GGA-PBEsol predicts that a (110) film of PtNiGeSi (about 7 Å thick ({110} on the underlying tetragonal axes)) has a lattice parameter a of 4.737 Å, a unit-cell parameter b of 4.879 Å, a nearest-neighbor distance averaged over all atoms of 2.366 Å and a geometric thickness (center to center of the outermost atoms) of 4.996 Å.

r²SCAN predicts that the Ta_Ti defect in C54 titanium digermanide (with 8.33% tantalum) has a lattice parameter a of 5.024 Å, a unit-cell parameter b of 8.618 Å, a c-axis length of 8.774 Å, a ⟨d⟩ from the doped site to its 10 NNs of 2.798 Å and a ΔV/V (per-atom volumes) of 0.070 %.

r²SCAN gives the Ga_Zn defect (site 1 of 3) in CdHgZn3S5 [R3m, No. 160] (with 16.7% gallium) a lattice parameter a of 3.980 Å, a c-axis length of 48.85 Å, a ⟨d⟩ from the doped site to its 4 NNs of 2.394 Å and a ΔV/V (per-atom volumes) of 2.026 %.

GGA-PBE gives the I_Cl defect in thallium monochloride [Fm-3m, No. 225] (1-in-16 replacement) a lattice parameter a of 6.573 Å, a ⟨d⟩ from the doped site to its 6 NNs of 3.428 Å and a ΔV/V (per-atom volumes) of 2.078 %.

GGA-PBEsol predicts that the As_Si defect in Co3NiSi8 [Pm-3m, No. 221] (with 6.25% arsenic) has a lattice parameter a of 5.343 Å, a ⟨d⟩ from the doped site to its 4 NNs of 2.329 Å and a ΔV/V (per-atom volumes) of 1.106 %.

GGA-PBE predicts that SiSn [Pmma] has a lattice parameter a of 4.211 Å, a unit-cell parameter b of 4.297 Å, a c-axis length of 6.126 Å, a density of 4.398 g cm⁻³, a nearest-neighbor distance averaged over all atoms of 2.542 Å and an average distance from Sn to its 4 nearest neighbors of 2.710 Å.

GGA-PBEsol predicts that Na2Ag2TeSe [P4mm, No. 99] has a lattice parameter a of 4.345 Å, a c-axis length of 7.311 Å, a density of 5.635 g cm⁻³, a nearest-neighbor distance averaged over all atoms of 2.882 Å and an average distance from Ag to its 12 nearest neighbors of 3.055 Å.

GGA-PBE gives InGa2Al3N6 [Cm] a lattice parameter a of 11.92 Å, a unit-cell parameter b of 3.222 Å and a c-axis length of 7.658 Å.

GGA-PBEsol predicts that FeRu [Fd-3m, No. 227] (remark: not the ground state) has a lattice parameter a of 7.295 Å, a density of 10.74 g cm⁻³, a nearest-neighbor distance averaged over all atoms of 2.579 Å and a smallest interatomic separation of 2.579 Å.

GGA-PBE gives the Bi_Sn defect in Si4Ge3Sn [R3m, No. 160] (1-in-4 replacement) a lattice parameter a of 4.067 Å, a c-axis length of 39.87 Å, a ⟨d⟩ from the doped site to its 4 NNs of 2.700 Å and a ΔV/V (per-atom volumes) of 1.367 %.

GGA-PBE gives a sheet of ZrSeS a lattice parameter a of 3.739 Å, a nearest-neighbor distance averaged over all atoms of 2.616 Å, a geometric thickness (center to center of the outermost atoms) of 3.251 Å, an average distance from S to its 3 nearest neighbors of 2.577 Å and an average distance from Se to its 3 nearest neighbors of 2.703 Å.

r²SCAN+rVV10 gives the Se_S defect (site 3 of 4) in WMo3S4Te4 [P3m1, No. 156] (1-in-16 replacement) a lattice parameter a of 3.343 Å, a c-axis length of 26.84 Å, a ⟨d⟩ from the doped site to its 3 NNs of 2.559 Å and a ΔV/V (per-atom volumes) of 0.435 %.

GGA-PBE gives the Sb_Ni defect (site 2 of 2) in Ni2HfTiO6 [R3, No. 146] (1-in-8 replacement) a lattice parameter a of 5.261 Å, a c-axis length of 14.16 Å, a ⟨d⟩ from the doped site to its 6 NNs of 2.261 Å and a ΔV/V (per-atom volumes) of 4.120 %.

GGA-PBE predicts that a 2D form of InGaSeTe has a lattice parameter a of 4.101 Å, a nearest-neighbor distance averaged over all atoms of 2.667 Å, a geometric thickness (center to center of the outermost atoms) of 5.197 Å and an average distance from Se to its 3 nearest neighbors of 2.681 Å.

GGA-PBE gives the Si_As defect (site 2 of 2) in In4As3Sb [Amm2, No. 38] (with 8.33% silicon) a lattice parameter a of 4.444 Å, a unit-cell parameter b of 8.874 Å, a c-axis length of 12.66 Å, a ⟨d⟩ from the doped site to its 4 NNs of 2.630 Å and a ΔV/V (per-atom volumes) of -0.397 %.

GGA-PBEsol gives TiSi [Cmmm] a lattice parameter a of 3.635 Å, a unit-cell parameter b of 4.110 Å, a c-axis length of 3.789 Å, a density of 4.457 g cm⁻³, a nearest-neighbor distance averaged over all atoms of 2.625 Å and a smallest interatomic separation of 2.625 Å. Measurements on TiSi (orthorhombic, Pnma) find a density of 4.34 g/cm³ (printed as specific gravity).

r²SCAN predicts that Mg2Pb [P-3m1] has a lattice parameter a of 3.380 Å, a c-axis length of 7.632 Å, a density of 5.627 g cm⁻³, a nearest-neighbor distance averaged over all atoms of 3.181 Å and a smallest interatomic separation of 3.157 Å. When Mg2Pb (antifluorite, Fm-3m) is measured, the density is 5.1 g/cm³.

r²SCAN predicts that the Si_As defect in niobium monoarsenide [I41md, No. 109] (1-in-18 replacement) has a lattice parameter a of 3.454 Å, a c-axis length of 11.76 Å, a ⟨d⟩ from the doped site to its 6 NNs of 2.609 Å and a ΔV/V (per-atom volumes) of -0.187 %.

GGA-PBEsol predicts that MnFePdNi [P4mm] has a lattice parameter a of 2.670 Å, a c-axis length of 7.002 Å, a density of 9.177 g cm⁻³, a nearest-neighbor distance averaged over all atoms of 2.522 Å and a smallest interatomic separation of 2.471 Å.

LDA gives the N_O defect (next to 1 Al) in In2GaAlO6 [P-6m2, No. 187] (1-in-24 replacement) a lattice parameter a of 3.260 Å, a c-axis length of 11.89 Å, a mean dopant–nearest-neighbour distance of 1.894 Å and a ΔV/V (per-atom volumes) of 0.432 %.

LDA gives the O_N defect (site 8 of 8) in WMo3N4 [P3m1, No. 156] (with 12.5% oxygen) a lattice parameter a of 2.805 Å, a c-axis length of 23.06 Å, a ⟨d⟩ from the doped site to its 6 NNs of 2.330 Å and a ΔV/V (per-atom volumes) of 1.292 %.

GGA-PBEsol predicts that the Si_As defect (6-fold site) in niobium diarsenide [C2/m, No. 12] (with 12.5% silicon) has a lattice parameter a of 9.321 Å, a unit-cell parameter b of 3.304 Å, a c-axis length of 7.796 Å, a ⟨d⟩ from the doped site to its 6 NNs of 2.650 Å and a ΔV/V (per-atom volumes) of -1.044 %.

GGA-PBE gives yttrium monoantimonide [Immm, No. 71] a lattice parameter a of 4.387 Å, a unit-cell parameter b of 4.388 Å, a c-axis length of 6.204 Å, a density of 5.858 g cm⁻³, a nearest-neighbor distance averaged over all atoms of 3.102 Å and an average distance from Sb to its 6 nearest neighbors of 3.102 Å. Experimentally, YSb (Fm-3m) has a density of 5.97 g/cm³ (298 K).

GGA-PBEsol predicts that Hf substituting for La in LiLaSnP2 [Pmmm] (25% Hf) has a lattice parameter a of 3.940 Å, a unit-cell parameter b of 3.856 Å, a c-axis length of 6.488 Å, a ⟨d⟩ from the doped site to its 8 NNs of 2.826 Å and a ΔV/V (per-atom volumes) of -3.688 %.

GGA-PBE predicts that the Mo_Nb defect in HfNbCN [R3m, No. 160] (1-in-7 replacement) has a lattice parameter a of 3.187 Å, a c-axis length of 15.70 Å, a ⟨d⟩ from the doped site to its 6 NNs of 2.259 Å and a ΔV/V (per-atom volumes) of -0.478 %.

r²SCAN gives the In_Pd defect in Pt2Pd2GeSn [Pmmm, No. 47] (with 25% indium) a lattice parameter a of 3.789 Å, a unit-cell parameter b of 4.109 Å, a c-axis length of 7.127 Å, a ⟨d⟩ from the doped site to its 9 NNs of 2.916 Å and a ΔV/V (per-atom volumes) of 3.116 %.

PBE+D3(BJ) gives gallium monosulfide [R-3m, No. 166] a lattice parameter a of 3.597 Å, a c-axis length of 23.03 Å, a density of 3.930 g cm⁻³, a nearest-neighbor distance averaged over all atoms of 2.343 Å and a mean spacing of neighbouring layers of 7.677 Å. In experiments on it, a = 3.605, c = 23.45 Å (3-layer polytype, powder X-ray diffraction). In experiments on GaS (P63/mmc), the density is 3.86 g/cm³ (298 K).

GGA-PBEsol gives CrNiSe2 [P-3m1, No. 164] a lattice parameter a of 3.597 Å and a c-axis length of 5.541 Å.

GGA-PBE gives the Si_Al defect (site 2 of 4) in GaAl2N3 [Cm, No. 8] (1-in-8 replacement) a lattice parameter a of 16.43 Å, a unit-cell parameter b of 3.157 Å, a c-axis length of 5.127 Å, a ⟨d⟩ from the doped site to its 4 NNs of 1.798 Å and a ΔV/V (per-atom volumes) of 0.668 %.

PBE+D3(BJ) gives the Cl_S defect (next to 3 Hf) in Hf3ZrS4Se4 [P3m1, No. 156] (1-in-12 replacement) a lattice parameter a of 7.312 Å, a c-axis length of 5.943 Å, a ⟨d⟩ from the doped site to its 3 NNs of 2.687 Å and a ΔV/V (per-atom volumes) of -0.135 %.

r²SCAN gives Sn substituting for As (next to 6 Sc) in ThSc3As4 [Pm-3m] (6.25% Sn) a lattice parameter a of 5.703 Å, a ⟨d⟩ from the doped site to its 6 NNs of 2.936 Å and a ΔV/V (per-atom volumes) of 1.233 %.

GGA-PBEsol predicts that the Mn_Cd defect in cadmium(II) telluride (1-in-16 replacement) has a lattice parameter a of 6.477 Å, a ⟨d⟩ from the doped site to its 4 NNs of 2.687 Å and a ΔV/V (per-atom volumes) of -0.896 %.